Simulation summary

| Crystal | Space group | Case | observed | Functional | Remark | Result |
|---|---|---|---|---|---|---|
| Be2SeS | P3m1 | - | - | hybrid DFT (HSE06) | - | HSE06 hole complexity factor 1.1; HSE06 hole effective mass along the lightest direction 0.41 m_0; largest principal hole effective mass (HSE06) 1.66 m_0; smallest HSE06-calculated vertical energy distance from the hole band to the next band near the VB edge 0.20 eV; assured hole Fermi surface complexity factor (HSE06) 1.1; assured valence-band density of states effective mass at the HSE06 level 0.59 m_0 |
| CsK3LaBi3S8 | R-3m, no. 166 | - | - | DFT (r2SCAN) | - | magnetic moment per atom 0.00 Bohr magnetons per atom |
| SrCa2Pb4S7 | P1, no. 1 | - | - | hybrid DFT (HSE06) | - | theoretical Eg 2.35 eV |
| CuAlTe2 | Pna2_1, no. 33 | - | CuAlTe2 (I-42d): band gap = 2.06 eV | DFT (r2SCAN) | - | theoretical Eg 1.62 eV |
| Zn2As2O7 | P2_1/c, no. 14 | neutral V(O) | - | DFT (r2SCAN) | - | total magnetic moment difference (cell with one vacancy minus perfect cell) 0.00 Bohr magnetons |
| NaLi2As | Fm-3m | - | - | DD-r²SCANH with spin-orbit coupling | - | energy by which the lowest direct gap exceeds the band gap with the DD-r2SCANH functional 0.76 eV |
| NaLi2Gd2AlSi2O8F4 | Ibca, no. 73 | - | - | hybrid DFT (HSE06) | - | theoretical smallest valence-to-conduction band separation at the same k-point 6.23 eV; density 4.83 g/cm^3; energy relative to competing phases 49 meV per atom |
| SrCa5Cd2O8 | Cmmm, no. 65 | - | - | DFT (r2SCAN) | - | bulk modulus K 119 GPa |
| NaSr7Al4Nb4O24 | P-43m, no. 215 | - | - | DFT (r2SCAN) | - | bulk modulus K 183 GPa |
| HgIn2SnP4 | I-42m, no. 121 | - | - | r²SCAN+rVV10 | - | magnetic moment per atom 0.00 Bohr magnetons per atom |
| CoPdPt | R-3m, no. 166 | - | - | DFT (r2SCAN) | - | maximum local magnetic moment 2.13 Bohr magnetons; saturation magnetization 0.73 T; magnitude of the spin polarization at the Fermi level 49 %; energy change from FM to the most stable non-FM ordering 5 meV per magnetic atom |
| EuSbO4 | P2_1/c, no. 14 | - | - | DFT (r2SCAN) | the magnetic order is undecided | magnetic moment per atom 1.00 Bohr magnetons per atom |
| GeSi5C6(10-10) slab | P31m, no. 157 | - | - | r²SCAN+rVV10 | - | E_surf 3.05 J/m^2 |
| Zr | P63/mmc | - | Zr (Im-3m): volume = 23.72 Å³/atom (diffraction) | DFT (r2SCAN) | - | volume 23.6 Å³/atom |
| YSeF | Cmcm, no. 63 | - | - | hybrid DFT (HSE06) | - | theoretical smallest valence-to-conduction band separation at the same k-point 3.83 eV; theoretical E_gap with SO coupling 3.37 eV; density 4.69 g/cm^3; energy relative to competing phases 10 meV per atom |
| TiNbN2(10-14) slab | R-3m, no. 166 | - | - | DFT (r2SCAN) | - | E_surf 1.33 J/m^2 |
| Pt4In3Ga | Pmm2, no. 25 | - | - | DFT (LDA) | - | magnetic moment per atom 0.00 Bohr magnetons per atom |
| V2Ag6C | R-3m, no. 166 | - | - | DFT (r2SCAN) | - | density 9.23 g/cm^3; cohesive energy 3.90 eV atom⁻¹; density of states at the Fermi level 0.54 per eV per atom |
| Ti3AlGeSi4 | I4_1/amd, no. 141 | - | - | DFT (r2SCAN) | - | density 4.47 g/cm^3; energy relative to competing phases 13 meV per atom; cohesive energy 5.00 eV atom⁻¹; density of states at the Fermi level 0.27 per eV per atom |
| Ca5SnS6 | P-3m1, no. 164 | - | - | HSE06+D3 | - | theoretical Eg 2.21 eV |
| cobalt talc (Co3Si4O10(OH)2) | P-1, no. 2 | - | - | r²SCAN+U+rVV10 | - | volume 10.7 Å³/atom |
| Bi2NiO4 | P4/ncc, no. 130 | - | - | DFT (r2SCAN) | - | density 8.79 g/cm^3; energy relative to competing phases 18 meV per atom; cohesive energy 4.15 eV atom⁻¹ |
| Sc3In2N2 | R-3m | - | - | r²SCAN, with faces that a learned potential relaxed and DFT didn't | - | 5 nm particle formation energy from slabs optimized with a machine learning potential rather than DFT -1.208 eV atom⁻¹ |
| CuInTe2 | I-42d | - | band gap = 0.95 eV, density = 6.1 g/cm³ (chalcopyrite) | hybrid DFT (HSE06) | - | theoretical smallest valence-to-conduction band separation at the same k-point 1.03 eV; theoretical E_gap with SO coupling 0.78 eV; density 5.89 g/cm^3; energy relative to competing phases -65 meV per atom |
| CsInB2N2 | P-6m2, no. 187 | - | - | r²SCAN+rVV10 | - | density 3.45 g/cm^3; energy relative to competing phases 63 meV per atom; cohesive energy 5.23 eV atom⁻¹; density of states at the Fermi level 0.26 per eV per atom |
| LiAl2AsS2 | I-4m2 | (001) surface | - | r²SCAN+rVV10 | - | E_surf 0.64 J/m^2 |
| Pr2Si2O7 | P-1, no. 2 | - | Pr2Si2O7 (type A (tetragonal), P41): density = 5.3 g/cm³ (X-ray cell) | hybrid DFT (HSE06) | - | density 5.14 g/cm^3; energy relative to competing phases 16 meV per atom |
| LiBa2Mg2Al5N8 | P-1, no. 2 | - | - | hybrid DFT (HSE06) | - | ΔEf -1.12 eV atom⁻¹ |
| CdSnAs2 | P-4m2, no. 115 | - | CdSnAs2 (I-42d): Young's modulus = 75 GPa | r²SCAN+rVV10 | - | G 25 GPa; Young modulus 65 GPa |
| K24Mo11O45 | Pm | - | - | DFT (r2SCAN) | - | magnetic moment per atom 0.00 Bohr magnetons per atom |
| Sc2Zr10Ga4C7Br | R-3m, no. 166 | - | - | DFT (r2SCAN) | - | volume 16.4 Å³/atom |
| Cu17O18 | P-1, no. 2 | - | - | r²SCAN+U+rVV10 | - | maximum local magnetic moment 0.64 Bohr magnetons; saturation magnetization 0.00 T; magnitude of the spin polarization at the Fermi level 0.00 %; energy change from FM to the most stable non-FM ordering -34 meV per magnetic atom |